Simulation summary

Zn6SeTe5 (space group P3m1) (+2% uniaxial strain along [1-100], other dimensions held) was studied in vdW-DF-cx, where its computed direct gap E_g,dir equals 0.881 eV.
Ta2NbVO10 (space group No. 6) was studied in r²SCAN, where its computed direct gap E_g,dir equals 1.879 eV.
Within r²SCAN, K2TaVO6 (space group P4/mmm) is found to have a computed direct gap E_g,dir of 0.897 eV.
Within r²SCAN, Mg2ScTaO6 (space group No. 25) is found to have a computed direct gap E_g,dir of 3.367 eV.
Li2TaNbO6 (space group No. 146) (-1% biaxial strain in the (0001) plane) was studied in GGA-PBE, where its computed direct gap E_g,dir equals 3.604 eV.
Within PBE+D3(BJ), ordered MoS0.25Se1.75 (space group No. 156) is found to have a computed direct gap E_g,dir of 1.010 eV.
Within r²SCAN, ordered Hf0.5Zr0.5O2 (space group No. 7) (+2% uniaxial strain along [010], other dimensions held) is found to have a computed direct gap E_g,dir of 4.668 eV.
Within GW (G0W0 from PBE), NaSbSeTe (space group No. 160) is found to have a computed direct gap E_g,dir of 1.704 eV.
An ultrathin sheet of CdPbO2 (+2% biaxial strain in its plane) was studied in HSE03, where its computed direct gap E_g,dir equals 3.824 eV.
As measured, Mg0.5Zn0.5O (alloy, P63mc) has a band gap of 4.5 eV (film). ordered Mg0.5Zn0.5O (space group No. 156) (+1% biaxial strain in the (0001) plane) was studied in GW (G0W0 from PBE), where its computed direct gap E_g,dir equals 3.076 eV.
Within HSE06@PBE, CdHgS2 (space group Cm) (+1% uniaxial strain along [100]) is found to have a computed direct gap E_g,dir of 1.155 eV.
Within GGA-PBE, ZrSiO4 (space group No. 11) is found to have a computed direct gap E_g,dir of 4.214 eV.
Within PBE+D4+U, 2H-CuAlO2 (-1% biaxial strain in the (0001) plane) is found to have a computed direct gap E_g,dir of 3.352 eV.
Within PBEsol0, ordered Si0.5Ge0.5 (space group No. 8) is found to have a computed direct gap E_g,dir of 2.187 eV.
Sn5MgO6 (space group No. 99) was studied in DFT-LDA, where its computed direct gap E_g,dir equals 1.321 eV.
In the lab, InSe (rhombohedral, R3m) shows a smallest direct gap of 1.35 eV. Within PBEsol+D3(BJ), monoclinic InSe (space group No. 12) is found to have a computed direct gap E_g,dir of 0.922 eV.
Mg4STe3 (space group P-4m2) was studied in GW (G0W0 from PBEsol), where its computed direct gap E_g,dir equals 3.191 eV.
GaAl3AsSb3 (space group No. 8) was studied in HSE06@PBE, where its computed direct gap E_g,dir equals 1.025 eV.
Within PBE+D3(BJ), Hf2S3Se (space group P3m1) is found to have a computed direct gap E_g,dir of 1.351 eV.
In the lab, MgO (rock-salt, Fm-3m) shows a band gap of 7.8 eV (approximate). Within PBE0@PBE, MgO (space group No. 216) is found to have a computed direct gap E_g,dir of 6.118 eV.
Sc2SnHfO6 (space group No. 148) (at 3 GPa) was studied in PBE0+D3(BJ), where its computed direct gap E_g,dir equals 4.317 eV.
AsSI (space group No. 62) (-2% biaxial strain in the (001) plane) was studied in PBE0@PBE, where its computed direct gap E_g,dir equals 2.914 eV.
Li4NH (space group No. 88) was studied in HSE06@PBE, where its computed direct gap E_g,dir equals 3.498 eV.
Within HSE06@PBE, LiInPI (space group No. 160) (at 2 GPa) is found to have a computed direct gap E_g,dir of 1.568 eV.